Computed values

Bi₂FeAlO₆ (R3̄), -1% biaxial strain in the (0001) plane by DFT (PBEsol) (remark: doubtful) => mean electron mass 2.80 electron masses
GeSi₂ (I4̄m2) by hybrid DFT (HSE06) => calculated smallest direct gap 1.195 eV
In₂GaAlN₄ (Pm) by PBE0@PBE => calculated band gap 2.39 eV
ZrSiO4 (I-4m2) by DFT (r2SCAN) => volume 11.4 Å³ per atom [lab value: ZrSiO4 (I41/amd): volume 10.86 Å³/atom (diffraction)]
Cr2CN (P4/mmm) by DFT (r2SCAN) (remark: not the ground state) => net moment 1.18 μB per atom
cubic AlF₃, +3% uniaxial strain along [001] by DFT (PBE) => lowest optical phonon at the zone centre (negative if imaginary) 207.4 cm⁻¹, mean electronic relative permittivity 1.895, long-wavelength refractive index (mean over directions) 1.377, birefringence (extraordinary less ordinary index) 0.007 [lab value: unstrained AlF3 (triclinic): refractive index 1.38 (at 589 nm)]
VNbS4 (P-6m2), -2.4% biaxial strain in the (0001) plane by optB86b-vdW => density of states within about 0.2 eV of the Fermi level 0.624 states/eV per atom, spin polarisation near the Fermi level -16.20 %, largest spin moment on one atom 0.862 μB
Sb (P6₃/mmc) by PBEsol+D3(BJ) => calculated band gap 0.00 eV [lab value: Sb (amorphous): band gap 0.1 eV]